We ran HSE06+D3 on As₁₀S₁₂O₁₂ in R3̄m and found that its enthalpy of formation is -0.6 eV atom⁻¹. When WRb₂O₂F₄ in Ama2 is calculated with r²SCAN, the bulk elastic modulus is 29 GPa. We ran r²SCAN on AlN in Pbam and found that its mean atomic volume is 10 Å³ per atom. Experimentally, AlN (P63mc) has a volume of 10.43 Å³/atom (diffraction). We ran r²SCAN on calcite-type GaBO₃ and found that its high-frequency relative permittivity is 3.46, its wavenumber of the lowest optical phonon at the Γ point is 221 cm-1, its frequency of the highest optical mode at the Γ point (LO–TO splitting included) is 1424 cm-1 and its average frequency of the IR-active modes is 294 cm-1. We ran r²SCAN on B2 PtHf(110) surface in Pm3̄m and found that its workfunction is 3.9 eV. When PdBe₃Te₄ in P4₂/mmc is calculated with HSE, the computed energy gap is 1.2 eV. When BeHf₂Si(013) surface in Amm2 is calculated with r²SCAN, the surface energy γ is 2.4 J/m². When Dy2Pt2Pb in P4/mbm is calculated with r²SCAN, the enthalpy of formation is -1.2 eV atom⁻¹. When KNb3O6(SeO3)2 in R32 is calculated with r²SCANh, the εs is 17. When ZrSe₂O₆ in R3̄ is calculated with r²SCAN+rVV10, the crystal density is 3.93 g/cm³, the ΔE vs. competing phases is 35 meV per atom and the cohesive energy of the solid is 4.95 eV atom⁻¹. Measurements on ZrSe2O6 (phase not stated) find a density of 4.3 g/cm³. When TbBO₃ in R3̄c is calculated with HSE (remark: 4f levels left out), the computed smallest direct band-gap energy Eg,dir is 6.97 eV. When Hg2GaSCl2 in C2/m is calculated with HSEsol, the computed smallest direct band-gap energy Eg,dir is 2.71 eV, the computed band-gap energy (incl. SOC) is 2.54 eV, the crystal density is 5.01 g/cm³ and the ΔE vs. competing phases is 24 meV per atom. When CuZrPS in P3m1 is calculated with HSE06 with spin-orbit coupling, the difference between the direct and fundamental band gaps (HSE06+SOC) is 0.50 eV and the spin–orbit lowering of the HSE06 gap Eg is 0.01 eV. When FeRhO2(OH)2 in R3m is calculated with r²SCAN+rVV10, the magnetic moment per atom is 0.0 μB/atom. We ran r²SCAN on CoMnEr in Imma and found that its bulk elastic modulus is 93 GPa. We ran r²SCAN on Al₃Fe₃Mn₂ in C2/m and found that its largest local moment is 2.82 μB, its net magnetization is 1.43 T and its magnitude of the spin polarisation of the Fermi-level density of states is 30 %.